LiLa2FeO6 (R-3) by vdW-DF-cx (remark: not the ground state) → max. atomic spin moment m_s 2.329 Bohr magnetons
ZrMoO4(110) surface (No. 141), 3.5 Å film by HISS → max. atomic spin moment m_s 1.285 Bohr magnetons
Cs2NiCl5 (No. 107) by r2SCAN+rVV10 → max. atomic spin moment m_s 0.851 Bohr magnetons
Rb6Ag3Cr3SeCl17 (No. 1) by HLE17 → max. atomic spin moment m_s 3.247 Bohr magnetons
ordered Ta1.5Nb0.5O5 (No. 8), point defect N_O (site 8 of 8), 10% N by DFT-r2SCAN (remark: doubtful) → max. atomic spin moment m_s 0.541 Bohr magnetons
Rb2RuI6 (No. 225) by DFT-HSE06 → max. atomic spin moment m_s 1.720 Bohr magnetons
La2ZnCrO6 (R-3) by vdW-DF-cx+U → max. atomic spin moment m_s 2.184 Bohr magnetons
KFeAgF6 (No. 5) by DFT-r2SCAN → max. atomic spin moment m_s 4.069 Bohr magnetons
Al2MnWO8(100) surface (No. 65), 9.3 Å film by DFT-PBEsol → max. atomic spin moment m_s 3.086 Bohr magnetons
V2Ti2O7(010) surface (No. 2), 10.0 Å film by DFT-PBEsol → max. atomic spin moment m_s 1.491 Bohr magnetons
CsMnBr3 (P63/mmc), (10-10) surface, 13.1 Å film by HISS (remark: not the ground state) → max. atomic spin moment m_s 4.685 Bohr magnetons
AgCuF3 (No. 62) by HISS → max. atomic spin moment m_s 0.892 Bohr magnetons
Cr2Ti3NbN6 (No. 156) by HISS → max. atomic spin moment m_s 2.608 Bohr magnetons
Sr2GdO4 (Pbam), (010) surface, 5.0 Å film by DFT-HSE06 → max. atomic spin moment m_s 6.832 Bohr magnetons
Mg2NiBr6 (C2/m), sheet, 2 layers by HSE06+D3 → max. atomic spin moment m_s 1.614 Bohr magnetons
thortveitite-type manganese pyrophosphate by optB86b-vdW (remark: not the ground state) → max. atomic spin moment m_s 4.507 Bohr magnetons
double perovskite La2FeCoO6(11-20) surface (No. 148), 10.9 Å film by DFT-PBEsol → max. atomic spin moment m_s 3.017 Bohr magnetons
nickel selenite (NiSeO3) (No. 62), (100) surface plane, 5.8 Å film by HISS (remark: not the ground state) → max. atomic spin moment m_s 1.764 Bohr magnetons
2H-silver nickelate (No. 194) by DFT-HSE06 (remark: doubtful: the cell's symmetry or starting geometry may have kept it from a lower structure) → max. atomic spin moment m_s 1.210 Bohr magnetons [measured: AgNiO2 (2H delafossite, charge-ordered tripled cell, P6322): ordered moment 1.552 μB (for Ni, 4 K, neutron powder diffraction)]
WV2O6(001) surface (No. 136), 12.9 Å film by DFT-HSE06 → max. atomic spin moment m_s 1.550 Bohr magnetons
molybdenum dioxide (MoO2) (No. 225), (311) surface plane, 8.9 Å film by HISS → max. atomic spin moment m_s 1.459 Bohr magnetons
PtNiF2(11-20) surface (No. 166), 7.0 Å film by DFT-r2SCAN → max. atomic spin moment m_s 1.735 Bohr magnetons
hexagonal Gd2O3 (P-3m1), Nb substituting for Gd, 1 in 12 by DFT-r2SCAN → max. atomic spin moment m_s 6.850 Bohr magnetons
SbTe (P-3m1), Fe substituting for Sb (site 2 of 3), 1 in 24 by SCAN0 → max. atomic spin moment m_s 3.803 Bohr magnetons